First-principles data

When Ag5Pt [P-62m] is calculated with r2SCAN meta-GGA, the resistivity from phonons at 300 K (in the basal plane) is 2.758 μΩ cm, the resistivity from phonons at 300 K (along c) is 3.054 μΩ cm, the electron-phonon coupling constant λ is 0.124 and the electrons' mean free path at 300 K is 40.06 nm.

When D019 Ni3Sn is calculated with DFT (PBEsol), the resistivity from phonons at 300 K (in the basal plane) is 16.35 μΩ cm, the resistivity from phonons at 300 K (along c) is 6.479 μΩ cm, the electron-phonon coupling constant λ is 0.148 and the electrons' mean free path at 300 K is 12.93 nm. Experiment gives Ni3Sn (P63/mmc) a resistivity of 6.5 μΩ cm (single crystal, 300 K, resistivity with current along c).

We ran r2SCAN meta-GGA on AsS3Y4 [I4/mmm] (at the lattice parameters of Y4SbS3) and found that its resistivity from phonons at 300 K (in the basal plane) is 30.27 μΩ cm, its resistivity from phonons at 300 K (along c) is 31.22 μΩ cm, its electron-phonon coupling constant λ is 0.575 and its electrons' mean free path at 300 K is 4.677 nm.

We ran r2SCAN meta-GGA on Cu3Si [I4/mmm] and found that its resistivity from phonons at 300 K (in the basal plane) is 5.397 μΩ cm, its resistivity from phonons at 300 K (along c) is 6.924 μΩ cm, its electron-phonon coupling constant λ is 0.260 and its electrons' mean free path at 300 K is 16.64 nm. As measured, Cu3Si (phase not stated) has a resistivity of 53 μΩ cm (film, 293 K).

When AgLiTi4 [P4/mmm] is calculated with r2SCAN meta-GGA, the resistivity from phonons at 300 K (in the basal plane) is 46.86 μΩ cm, the resistivity from phonons at 300 K (along c) is 33.58 μΩ cm, the electron-phonon coupling constant λ is 0.322 and the electrons' mean free path at 300 K is 6.421 nm.

When As2NbSi2Zr [P4mm] (at the lattice parameters of TiNbSi2As2) is calculated with DFT (PBEsol), the resistivity from phonons at 300 K (in the basal plane) is 13.78 μΩ cm, the resistivity from phonons at 300 K (along c) is 51.00 μΩ cm, the electron-phonon coupling constant λ is 0.268 and the electrons' mean free path at 300 K is 11.88 nm.

We ran DFT (PBEsol) on Ag2PtZn [P-6m2] (at the lattice parameters of PtAuAg2) and found that its resistivity from phonons at 300 K (in the basal plane) is 5.546 μΩ cm, its resistivity from phonons at 300 K (along c) is 10.03 μΩ cm, its electron-phonon coupling constant λ is 0.276 and its electrons' mean free path at 300 K is 15.87 nm.

When Au2BaGa2Mg [P-3m1] is calculated with r2SCAN meta-GGA, the resistivity from phonons at 300 K (in the basal plane) is 13.70 μΩ cm, the electron-phonon coupling constant λ is 0.475 and the electrons' mean free path at 300 K is 8.079 nm.

We ran r2SCAN meta-GGA on NTi (-2.4% (111) biaxial strain) and found that its resistivity from phonons at 300 K (in the basal plane) is 13.68 μΩ cm, its resistivity from phonons at 300 K (along c) is 14.91 μΩ cm, its electron-phonon coupling constant λ is 0.694 and its electrons' mean free path at 300 K is 4.375 nm. Experimentally, unstrained NTi (Fm-3m) has a resistivity of 21.7 μΩ cm (bulk). Experimentally, unstrained NTi (NaCl type, Fm-3m) has a resistivity of 22 μΩ cm.

We ran r2SCAN meta-GGA on N5V2W3 [P-6m2] and found that its resistivity from phonons at 300 K (in the basal plane) is 22.17 μΩ cm, its resistivity from phonons at 300 K (along c) is 27.15 μΩ cm, its electron-phonon coupling constant λ is 0.659 and its electrons' mean free path at 300 K is 4.253 nm.

When TiW3 [P4/mmm] is calculated with r2SCAN meta-GGA, the resistivity from phonons at 300 K (in the basal plane) is 6.991 μΩ cm, the resistivity from phonons at 300 K (along c) is 8.163 μΩ cm, the electron-phonon coupling constant λ is 0.318 and the electrons' mean free path at 300 K is 10.79 nm.

When PSbZr2 [P63/mmc] is calculated with DFT (PBEsol), the resistivity from phonons at 300 K (in the basal plane) is 26.78 μΩ cm, the resistivity from phonons at 300 K (along c) is 27.15 μΩ cm, the electron-phonon coupling constant λ is 0.140 and the electrons' mean free path at 300 K is 16.14 nm.

We ran r2SCAN meta-GGA on BaCu2InS4 [I-42m] (remark: doubtful) and found that its resistivity from phonons at 300 K (in the basal plane) is 121.5 μΩ cm, its resistivity from phonons at 300 K (along c) is 623.8 μΩ cm, its electron-phonon coupling constant λ is 0.644 and its electrons' mean free path at 300 K is 2.468 nm.

We ran r2SCAN meta-GGA on Nb2Ta2W3 [R-3m] and found that its resistivity from phonons at 300 K (in the basal plane) is 9.199 μΩ cm, its resistivity from phonons at 300 K (along c) is 9.536 μΩ cm, its electron-phonon coupling constant λ is 0.505 and its electrons' mean free path at 300 K is 7.763 nm.

We ran r2SCAN meta-GGA on NbAuIn2 [P4/mmm] and found that its resistivity from phonons at 300 K (in the basal plane) is 13.00 μΩ cm, its resistivity from phonons at 300 K (along c) is 12.82 μΩ cm, its electron-phonon coupling constant λ is 0.178 and its electrons' mean free path at 300 K is 18.90 nm.

When N6Ti5Zr [P4/mmm] is calculated with DFT (PBEsol), the resistivity from phonons at 300 K (in the basal plane) is 17.52 μΩ cm, the resistivity from phonons at 300 K (along c) is 30.35 μΩ cm, the electron-phonon coupling constant λ is 0.708 and the electrons' mean free path at 300 K is 3.812 nm.

When AlAu [P-3m1] (periodic 4/4 multilayer) is calculated with r2SCAN meta-GGA, the resistivity from phonons at 300 K (in the basal plane) is 9.089 μΩ cm, the resistivity from phonons at 300 K (along c) is 9.267 μΩ cm, the electron-phonon coupling constant λ is 0.462 and the electrons' mean free path at 300 K is 11.75 nm. Measurements on AlAu (monoclinic B31, P21/m) find a resistivity of 12.4 μΩ cm.

We ran DFT (PBEsol) on Mo2N [P63/mmc] and found that its resistivity from phonons at 300 K (in the basal plane) is 30.40 μΩ cm, its resistivity from phonons at 300 K (along c) is 25.96 μΩ cm, its electron-phonon coupling constant λ is 0.796 and its electrons' mean free path at 300 K is 2.711 nm.

We ran DFT (PBEsol) on Pd5Pt [P-6m2] (at the lattice parameters of PtAg5) and found that its resistivity from phonons at 300 K (in the basal plane) is 29.95 μΩ cm, its resistivity from phonons at 300 K (along c) is 43.02 μΩ cm and its electrons' mean free path at 300 K is 2.313 nm.

We ran r2SCAN meta-GGA on CuSiSr [P-6m2] and found that its resistivity from phonons at 300 K (in the basal plane) is 12.56 μΩ cm, its resistivity from phonons at 300 K (along c) is 141.3 μΩ cm, its electron-phonon coupling constant λ is 0.369 and its electrons' mean free path at 300 K is 8.230 nm.

When Cu5Pt [P4/mmm] is calculated with DFT (PBEsol), the resistivity from phonons at 300 K (in the basal plane) is 3.386 μΩ cm, the resistivity from phonons at 300 K (along c) is 3.326 μΩ cm, the electron-phonon coupling constant λ is 0.152 and the electrons' mean free path at 300 K is 26.60 nm.

We ran DFT (PBEsol) on O4Sc4Zr [I4/m] (at the lattice parameters of Sc4ZrN4) and found that its resistivity from phonons at 300 K (in the basal plane) is 38.55 μΩ cm, its resistivity from phonons at 300 K (along c) is 83.55 μΩ cm, its electron-phonon coupling constant λ is 0.677 and its electrons' mean free path at 300 K is 2.911 nm.

When Ta [Im-3m] (+1% uniaxial strain along [001]) is calculated with r2SCAN meta-GGA, the resistivity from phonons at 300 K (in the basal plane) is 14.30 μΩ cm, the resistivity from phonons at 300 K (along c) is 14.71 μΩ cm, the electron-phonon coupling constant λ is 1.021 and the electrons' mean free path at 300 K is 3.345 nm. Experiment gives unstrained Ta (Im-3m) a resistivity of 13.1 μΩ cm (polycrystal, 293 K, handbook value), a resistivity of 12.4 μΩ cm (bulk) and an electron–phonon coupling constant of 0.65 (by McMillan's formula, from Tc and Debye temperature, mu* = 0.13).

We ran r2SCAN meta-GGA on AgMg6Sn [P4/mmm] and found that its resistivity from phonons at 300 K (in the basal plane) is 8.941 μΩ cm, its resistivity from phonons at 300 K (along c) is 8.085 μΩ cm, its electron-phonon coupling constant λ is 0.336 and its electrons' mean free path at 300 K is 14.29 nm.